How well do first-principles methods describe HoCuSi (P63/mmc)?

Volume: lab: 18.17 Å³/atom (diffraction) | calculated: r²SCAN 18.16 Å³/atom; PBE 18.4 Å³/atom